{"formula": "orthorhombic PbSO₃", "sg": "Pnma, no. 62", "case": "(001) slab, 10.2-Å-thick slab", "xc": "DFT (LDA)", "theoretical smallest direct gap [eV]": 3.284}
{"formula": "alpha-PbO", "measured": "smallest direct gap 2.84 eV (300 K, optical absorption)", "xc": "DFT-PBE", "theoretical smallest direct gap [eV]": 2.208}
{"formula": "LaAu2", "case": "(110) film, about 8 Å thick, with In for the outermost Au", "xc": "DFT-PBEsol", "density of states within about 0.2 eV of the Fermi level [states/eV per atom]": 0.953}
{"formula": "1T-SnSSe", "case": "two-dimensional (2D) nanosheet, 4L", "xc": "DFT (LDA)", "remark": "doubtful", "electron affinity [eV]": 6.04}
{"formula": "2H-Ge", "case": "(101̄1) slab, H-terminated 7.7 Å slab", "xc": "DFT (LDA)", "ionization energy [eV]": 4.61}
{"formula": "trigonal ordered K₂.₅Na₀.₅Sb", "sg": "P3m1, no. 156", "xc": "DFT-PBEsol", "mean electron effective mass [m_e]": 0.10}
{"formula": "Ni₂In₃", "case": "(0001) surface slab, thickness of about 10 Å, with substitution of the outermost In by Al", "xc": "DFT-PBEsol", "mean distance to the nearest neighbour [Å]": 2.512, "height between the outermost atoms [Å]": 8.406, "distance from a replaced site to the nearest atom of the rest of the film [Å]": 2.385}
{"formula": "monoclinic CuAl₆", "sg": "C2/m, no. 12", "case": "neutral Oᵢ, 28 atoms per supercell", "xc": "DFT (LDA)", "density of states within about 0.4 eV of the Fermi level [states/eV per atom]": 0.360}
{"formula": "reidite (ZrSiO4)", "sg": "I41/a", "xc": "DFT-PBEsol", "highest zone-centre vibration of the computed cell [cm⁻¹]": 875.0}
{"formula": "trigonal ZnSiN₂", "sg": "P3m1, no. 156", "case": "(112̄0) slab, 6.2-Å-thick slab", "xc": "DFT-PBE", "electron affinity [eV]": 4.13}
{"formula": "monoclinic Ga₂AsI", "sg": "Cm, no. 8", "case": "two-dimensional (2D) nanosheet, 2L", "xc": "PBEsol+D3(BJ)", "remark": "doubtful", "work function [eV]": 4.44}
{"formula": "rhombohedral V₆Bi₃Sb", "sg": "R3m, no. 160", "xc": "PET-MAD-S 1.6 (machine-learned potential)", "formation energy [eV/atom]": 0.05}
{"formula": "tetragonal TiH₂", "case": "(101) slab, 5.1-Å-thick slab", "xc": "LDA (VWN)", "remark": "doubtful: it includes the strain energy of another functional's geometry", "surface energy [J/m2]": 1.78}
{"formula": "monoclinic BiSb₃S₃Te₃", "sg": "Cm, no. 8", "xc": "DFT (LDA)", "theoretical widest gap near the Fermi level [eV]": 0.247, "theoretical gap between filled and empty levels [eV]": 0.247}
{"formula": "monoclinic Sn₃CSi₈", "sg": "Cm, no. 8", "xc": "PET-OMAD-S (machine-learned potential)", "formation energy [eV/atom]": 0.15}
{"formula": "monoclinic ordered Sn₀.₅Ge₀.₂₅Si₀.₂₅O₂", "sg": "P2/m, no. 10", "xc": "DFT-r2SCAN", "shear modulus (Hill average) [GPa]": 127.6, "Young's modulus (Hill average) [GPa]": 325.9, "Poisson's ratio (Hill average)": 0.277, "longitudinal speed of sound in a polycrystal [km/s]": 8.112, "transverse speed of sound in a polycrystal [km/s]": 4.505, "elastic Debye temperature [K]": 687.5}
{"formula": "rhombohedral Si₂CGe", "sg": "R3m, no. 160", "case": "(112̄0) slab, 3.5-Å-thick slab", "xc": "revPBE", "ionization energy [eV]": 4.95}
{"formula": "CaCd3", "case": "(111) film, about 13 Å thick, with Bi for the outermost Ca", "xc": "revPBE", "theoretical band gap [eV]": 0.00}
{"formula": "cubic FeNiAl₂", "sg": "Fm3̄m, no. 225", "xc": "DFT-PBEsol", "density of states within about 0.4 eV of the Fermi level [states/eV per atom]": 0.564, "largest spin moment on one atom [μB]": 0.011}
{"formula": "trigonal Te", "case": "+1% biaxial strain in the (0001) plane", "measured": "unstrained Te (hexagonal, P3121): a = 4.457, c = 5.927 Å", "xc": "PBE+D3(BJ)", "lattice constant a [Å]": 4.353, "lattice constant c [Å]": 5.899}
{"formula": "monoclinic AlCl₃", "sg": "C2/m, no. 12", "case": "two-dimensional (2D) nanosheet, 2L", "xc": "r²SCAN+D3(BJ)", "theoretical smallest direct gap [eV]": 6.126}
{"formula": "monoclinic YGa₄AlN₆", "sg": "Cm, no. 8", "case": "neutral Va(Ga) (site 2 of 2), 36-atom cell, μ_i = μ_i(pure element)", "xc": "PET-OMat-S (machine-learned potential)", "formation energy [eV]": 7.17}
{"formula": "KCu4Se3", "sg": "P4/mmm", "case": "Hf substituting for K, 1 in 4", "xc": "AM05", "density of states within about 0.4 eV of the Fermi level [states/eV per atom]": 0.255}
{"formula": "orthorhombic NbVN₂", "sg": "Pmm2, no. 25", "xc": "DFT-PBE", "density of states within about 0.4 eV of the Fermi level [states/eV per atom]": 0.183}
{"formula": "low cristobalite (SiO₂)", "case": "neutral Cuᵢ, 24 atoms per supercell", "xc": "revPBE", "net spin moment of the cell [μB]": 0.969, "largest spin moment on one atom [μB]": 0.480}
{"formula": "rhombohedral Mg₂BeCd₂Te₅", "sg": "R3m, no. 160", "xc": "r²SCAN+rVV10", "theoretical widest gap near the Fermi level [eV]": 1.814, "theoretical gap between filled and empty levels [eV]": 1.814}
{"formula": "tetragonal NbGa₃", "sg": "I4/mmm, no. 139", "case": "(100) slab, 9.4-Å-thick slab", "xc": "DFT-PBEsol", "surface energy [J/m2]": 1.77}
{"formula": "orthorhombic CsCuO", "sg": "Cmcm, no. 63", "case": "(100) slab, 8.9-Å-thick slab", "xc": "DFT-PBEsol", "surface energy [J/m2]": 0.23}
{"formula": "trigonal MoSiC₂", "sg": "P3m1, no. 156", "case": "neutral Va(Mo) (site 1 of 2), 32-atom cell, μ_i = μ_i(pure element)", "xc": "SevenNet-0 (machine-learned potential)", "formation energy [eV]": 3.84}
{"formula": "Ta4N5", "sg": "I4/m", "xc": "DFT-PBE", "density of states within about 0.2 eV of the Fermi level [states/eV per atom]": 0.165}
{"formula": "tetragonal RuO₂", "sg": "I4₁/amd, no. 141", "xc": "DFT-PBEsol", "density of states within about 0.4 eV of the Fermi level [states/eV per atom]": 0.672}
{"formula": "orthorhombic OsRu₃B₈", "sg": "Amm2, no. 38", "case": "neutral B(Ru) (site 2 of 2), 36-atom cell, μ_i = μ_i(pure element)", "xc": "DFT-r2SCAN", "remark": "doubtful: it includes the strain energy of another functional's geometry", "formation energy [eV]": 4.19}